First-principles data

[BLYP] AsBa2LuO6 (Fm-3m, No. 225): static dielectric constant = 26
[r2SCAN meta-GGA] Cd2MgS3 (Cmc21, No. 36): volume = 24 Å³ per atom
[SG4] MoRu (Pmmn, No. 59): formation energy = 0.1 eV per atom
[GGA-PBEsol] HfNbO4 (I-4m2), at 8 GPa: density of states within about 0.2 eV of the Fermi level = 0.687 states/eV per atom, Drude plasma energy (mean over directions) = 2.530 eV, Drude plasma energy (in the basal plane) = 2.942 eV, Drude plasma energy (along c) = 1.374 eV, resistivity times mean free path, ρλ (mean over directions) = 16.22 10⁻¹⁶ Ω m², resistivity times mean free path, ρλ (in the basal plane) = 12.53 10⁻¹⁶ Ω m²
[PET-OMat-S (machine-learned potential)] CuHfNiPt (F-43m, No. 216) (remark: doubtful: the cell is unstable against strain in DFT): elastic constant C11 = 135.1 GPa, elastic constant C12 = 189.9 GPa, elastic constant C44 = 63.25 GPa
[HSE06 hybrid DFT] alpha-PbO (P4/nmm), +3% biaxial strain in the (110) plane: calculated band gap = 2.2 eV [experiment: unstrained PbO (α-PbO litharge, tetragonal, P4/nmm): band gap = 1.92 eV]
[r2SCAN meta-GGA] GaGeV4 (P4/mmm, No. 123), +1% (001) biaxial strain (remark: without LO-TO splitting): highest zone-center phonon frequency = 331 cm⁻¹
[PET-OMat-S (machine-learned potential)] AlB2GaN4 (Pm, No. 6), +3% (010) biaxial strain: volume = 9 Å³ per atom
[r²SCAN+rVV10] Mo2Nb2SSe7 (P3m1, No. 156): density = 6.310 g/cm³, mean distance to the nearest neighbour = 2.544 Å, lattice constant a = 3.366 Å, lattice constant c = 25.81 Å, mean distance from the Nb site to its 6 nearest neighbours = 2.580 Å
[WC] GaAl2N3 (Imm2), +2% biaxial strain in the (001) plane, other dimensions held: calculated smallest direct gap = 2.973 eV [experiment: GaAl2N3 (alloy, P63mc): band gap = 4.87 eV (film, optical transmittance and reflectance)]
[HSE06+D3(BJ)] AuGaTe2 (P1) (remark: without LO-TO splitting): highest zone-center phonon frequency = 224 cm⁻¹
[HSE06 hybrid DFT] ClF3PdRb2 (Amm2, No. 38): calculated smallest direct gap = 3.676 eV